Computed values

When CaAuBi (P6_3mc) is calculated with MS-PBEl, the density of states within about 0.2 eV of the Fermi energy is 0.130 states/eV per atom.
We ran r²SCAN on IrMn3Ag2 (Pm) (-2% biaxial strain parallel to (001)) and found that its density of states within about 0.2 eV of the Fermi energy is 0.521 states/eV per atom, its DOS spin polarization near EF is -24.39 %, its highest spin magnetic moment among all atomic sites is 4.218 μ_B, its elastic strain energy is 5.221 meV per atom and its mean biaxial stress (tension positive) is -2.314 GPa.
When Sc4PSeS2 (P2/m) (-1% biaxial strain parallel to (100)) is calculated with GGA-PBEsol, the density of states within about 0.2 eV of the Fermi energy is 0.410 states/eV per atom, the elastic strain energy is 1.868 meV per atom and the mean biaxial stress (tension positive) is -1.568 GPa.
We ran HSE on Pt3Rh3Al2 (Pmmm) (on the lattice of Pt3Cu3Al2) and found that its density of states within about 0.2 eV of the Fermi energy is 0.490 states/eV per atom.
When HfRuGe (P-6m2) (on the lattice of NbRuGe) is calculated with revTPSS, the density of states within about 0.2 eV of the Fermi energy is 0.737 states/eV per atom and the mean magnitude of the group velocity on the Fermi surface is 4.425 10⁵ m/s.
When Co3NiAl2 (Cm) (+1.6% biaxial strain parallel to (100)) is calculated with HSE, the density of states within about 0.2 eV of the Fermi energy is 0.256 states/eV per atom, the DOS spin polarization near EF is -15.78 % and the highest spin magnetic moment among all atomic sites is 1.791 μ_B.
We ran GGA-PBEsol on ordered Sr0.5Ca0.5Sn2 (P2/m) (remark: doubtful) and found that its density of states within about 0.2 eV of the Fermi energy is 0.147 states/eV per atom.
We ran LDA on SnWSSe3 (Pm) and found that its density of states within about 0.2 eV of the Fermi energy is 0.266 states/eV per atom.
When WF4 (I4/mmm) is calculated with r2SCAN+rVV10, the density of states within about 0.2 eV of the Fermi energy is 0.875 states/eV per atom, the G_Hill is 42.51 GPa, the Young's modulus (Voigt–Reuss–Hill average) is 103.9 GPa, the elastic constant C11 is 343.8 GPa, the elastic constant C12 is -6.20 GPa and the elastic constant C13 is -0.87 GPa.
When Y3Pt2Hg3 (P-62m) is calculated with LDA, the density of states within about 0.2 eV of the Fermi energy is 0.629 states/eV per atom.
We ran MS-B86bl on Ta7V (Pmmm) and found that its density of states within about 0.2 eV of the Fermi energy is 1.404 states/eV per atom.
We ran r²SCAN on Ti4MnMoNi2 (P4/mmm) and found that its density of states within about 0.2 eV of the Fermi energy is 0.673 states/eV per atom, its G_Hill is 59.37 GPa, its Young's modulus (Voigt–Reuss–Hill average) is 160.1 GPa, its elastic constant C11 is 262.3 GPa, its elastic constant C12 is 172.3 GPa and its elastic constant C13 is 102.9 GPa.
When CrPt6As (P4/mmm) is calculated with LDA, the density of states within about 0.2 eV of the Fermi energy is 1.158 states/eV per atom, the DOS spin polarization near EF is 37.48 % and the highest spin magnetic moment among all atomic sites is 2.553 μ_B.
We ran r²SCAN on Ag7Pb3 (C2/m) (10 GPa) and found that its density of states within about 0.2 eV of the Fermi energy is 0.277 states/eV per atom.
When Sr2AuZn (P2_1/m) (-0.75% biaxial strain parallel to (001)) is calculated with r²SCAN, the density of states within about 0.2 eV of the Fermi energy is 0.687 states/eV per atom, the elastic strain energy is 0.446 meV per atom and the mean biaxial stress (tension positive) is -0.330 GPa.
When 2H-TaS2 is calculated with optB88-vdW, the density of states within about 0.2 eV of the Fermi energy is 0.816 states/eV per atom.
We ran GGA-PBEsol on Ca2MgRhO6 (R-3) (-3.6% biaxial strain in the (0001) plane, other dimensions held) (remark: not the ground state) and found that its density of states within about 0.2 eV of the Fermi energy is 0.658 states/eV per atom and its highest spin magnetic moment among all atomic sites is 0.000 μ_B.
We ran WC on A15 Nb3Al (4.5 GPa) and found that its density of states within about 0.2 eV of the Fermi energy is 1.488 states/eV per atom.
When Co2PtNi3 (P3m1) (-3.6% biaxial strain parallel to (0001)) is calculated with WC, the density of states within about 0.2 eV of the Fermi energy is 1.135 states/eV per atom, the DOS spin polarization near EF is -69.04 %, the highest spin magnetic moment among all atomic sites is 1.742 μ_B, the elastic strain energy is 53.03 meV per atom and the mean biaxial stress (tension positive) is -21.95 GPa.
When Mn2Ga2Se5 (P-3m1) is calculated with r2SCAN+rVV10 (remark: not the ground state), the density of states within about 0.2 eV of the Fermi energy is 0.057 states/eV per atom, the G_Hill is 21.79 GPa, the Young's modulus (Voigt–Reuss–Hill average) is 55.63 GPa, the elastic constant C11 is 95.67 GPa, the elastic constant C12 is 37.07 GPa and the elastic constant C13 is 17.42 GPa.
We ran GGA-PBEsol on Cu2Co2PtAl5 (C2/m) and found that its density of states within about 0.2 eV of the Fermi energy is 0.362 states/eV per atom.
When TiAl3-type TaPd3 (+0.5% biaxial strain parallel to (110)) is calculated with BLYP, the density of states within about 0.2 eV of the Fermi energy is 0.397 states/eV per atom and the mean magnitude of the group velocity on the Fermi surface is 5.097 10⁵ m/s.
We ran LDA on WCo5Pd2 (Fmmm) and found that its density of states within about 0.2 eV of the Fermi energy is 1.301 states/eV per atom, its DOS spin polarization near EF is -47.12 % and its highest spin magnetic moment among all atomic sites is 1.002 μ_B.
We ran MS0 on Sr2Ga2Bi (Cmmm) (+3% biaxial strain parallel to (001)) and found that its density of states within about 0.2 eV of the Fermi energy is 0.582 states/eV per atom.
When tetragonal SrCuO2 (-0.75% uniaxial strain parallel to [001]) is calculated with GGA-PBEsol, the density of states within about 0.2 eV of the Fermi energy is 0.181 states/eV per atom, the mean magnitude of the group velocity on the Fermi surface is 6.675 10⁵ m/s, the elastic strain energy is 0.467 meV per atom and the axial stress under uniaxial loading (tensile positive) is -1.236 GPa.
We ran TASK on Bi2Se3 (R-3m) (2 GPa) and found that its density of states within about 0.2 eV of the Fermi energy is 0.131 states/eV per atom.
We ran GGA-PBEsol on TaRhNi4 (F-43m) and found that its density of states within about 0.2 eV of the Fermi energy is 1.117 states/eV per atom, its G_Hill is 125.3 GPa, its Young's modulus (Voigt–Reuss–Hill average) is 324.3 GPa, its elastic constant C11 is 424.1 GPa, its elastic constant C12 is 182.2 GPa and its elastic constant C44 is 128.3 GPa.
When ordered Zr1.5Ti1.5Ga (P-6m2) (at the lattice parameters of Zr3Ti3Sn2) is calculated with LDA (remark: doubtful: the average over energy may be far from the value at the Fermi level itself, and can even change the other way), the density of states within about 0.2 eV of the Fermi energy is 1.023 states/eV per atom.
We ran r²SCAN on TiVGe2 (Pmm2) (+3% biaxial strain in the (100) plane, other dimensions held) and found that its density of states within about 0.2 eV of the Fermi energy is 0.630 states/eV per atom, its mean magnitude of the group velocity on the Fermi surface is 4.278 10⁵ m/s, its elastic strain energy is 26.39 meV per atom and its mean biaxial stress (tension positive) is 9.076 GPa.
We ran rMGGAC on tetragonal Mo2N (shear strain of +1.2% between the [110] and [001] directions) and found that its density of states within about 0.2 eV of the Fermi energy is 0.663 states/eV per atom.
We ran optB88-vdW on Mn2AlB2 MAB phase (Cmmm) (+2.4% biaxial strain in the (100) plane, other dimensions held) and found that its density of states within about 0.2 eV of the Fermi energy is 0.515 states/eV per atom, its DOS spin polarization near EF is 46.60 % and its highest spin magnetic moment among all atomic sites is 0.485 μ_B. Experiment gives unstrained Mn2AlB2 (Cmmm) an ordered moment of 0.71 μB (for Mn, at 1.6 K, by neutron diffraction).
We ran MS0 on CoPtRu2Al4 (P4mm) (on the lattice of CoPtNi2Al4) and found that its density of states within about 0.2 eV of the Fermi energy is 0.396 states/eV per atom.